Calculated properties

crystal & symmetry & method & remark & formation energy [eV per atom] & observed \\
\hline
ZrSnS$_{4}$ & P$\bar{3}$m1 & rev-vdW-DF2 & - & -1.13 & - \\
Si$_{6}$C$_{5}$Ge & P3m1 & DFT (PBE) & doubtful: it includes the strain energy of another functional's geometry & -0.04 & - \\
K2TaF4Cl2 & P4/mmm & DFT (LDA) & doubtful: it includes the strain energy of another functional's geometry & -2.27 & - \\
CrRuCl3Br3 & R3 & DFT (LDA) & doubtful: it includes the strain energy of another functional's geometry & -0.88 & - \\
Sn$_{6}$C$_{5}$Ge & P3m1 & r2SCAN+rVV10 & - & 0.71 & - \\
Cs$_{2}$CuCl$_{4}$ & I4/mmm & DFT (PBE) & doubtful: it includes the strain energy of another functional's geometry & -1.37 & - \\
Ba2TiSnO6 & P4/mmm & DFT (PBEsol) & - & -2.76 & - \\
MgZnO$_{2}$ & C2/m & DFT (PBE) & - & -2.02 & - \\
In2B2N3P & Cm & DFT (PBE) & - & 0.07 & - \\
TiHf$_{2}$NbO$_{8}$ & C2/m & DFT (r2SCAN) & doubtful: it includes the strain energy of another functional's geometry & -3.45 & - \\
Mg$_{2}$CdZn$_{5}$Se$_{8}$ & R3m & DFT (PBE) & - & -0.82 & - \\
CaTiO$_{3}$ & P4mm & DFT (PBE) & - & -3.12 & CaTiO3 (perovskite, Pnma): formation enthalpy -1661 kJ/mol (298.15 K) \\
TaNbV$_{2}$N$_{4}$ & Pm & PET-OMat-S (machine-learned potential) & - & -1.16 & - \\
CoPdCu & P3m1 & MACE-MPA-0 (machine-learned potential) & - & 0.11 & - \\
InGaN2 & P3m1 & DFT (PBEsol) & doubtful: it includes the strain energy of another functional's geometry & -0.24 & - \\
GeZnO$_{2}$ & P$\bar{4}$m2 & DFT (PBE) & - & -1.00 & - \\
Cu$_{2}$NiSn & Amm2 & DFT (r2SCAN) & doubtful: it includes the strain energy of another functional's geometry & -0.03 & Cu2NiSn (alloy, Fm-3m): formation enthalpy -56.39 kJ/mol (298 K, tin solution drop calorimetry) \\
GaB$_{3}$SbAs$_{3}$ & R3m & PBE+D3 & doubtful: it includes the strain energy of another functional's geometry & 0.20 & - \\
Ge$_{3}$Si$_{3}$N$_{8}$ & P$\bar{6}$ & DFT (PBEsol) & - & -0.72 & - \\
Ag$_{3}$Cu$_{2}$NiIn$_{2}$ & Amm2 & DFT (LDA) & doubtful: it includes the strain energy of another functional's geometry & 0.01 & - \\
NdLa & R$\bar{3}$m & DFT (PBE) & - & 0.01 & - \\
Ba$_{2}$ZrPbO$_{6}$ & P4/mmm & DFT (PBEsol) & - & -2.59 & - \\
PbGeSi$_{2}$O$_{8}$ & C2/m & SevenNet-0 (machine-learned potential) & - & -1.80 & - \\
TaVO$_{5}$ & P2/m & DFT (PBEsol) & - & -2.53 & - \\
Ge$_{2}$SbAsTe$_{5}$ & P3m1 & optB88-vdW & - & -0.09 & - \\
TiPtSi$_{2}$ & Pmmm & DFT (PBEsol) & - & -0.66 & - \\
AuAg$_{4}$ & R$\bar{3}$m & PW91 & - & -0.02 & - \\
In$_{3}$GaP$_{3}$Sb & Pm & PET-MAD-S 1.6 (machine-learned potential) & - & -0.29 & - \\
AlB$_{2}$N$_{2}$Sb & Cm & rVV10 & - & -0.16 & - \\
YFe$_{2}$Sb$_{2}$ & I4/mmm & DFT (PBE) & - & -0.22 & - \\
CoRhAl$_{2}$ & P4/mmm & DFT (PBE) & - & -0.81 & - \\
MgZn$_{3}$O$_{4}$ & Pc & MACE-MPA-0 (machine-learned potential) & - & -1.87 & - \\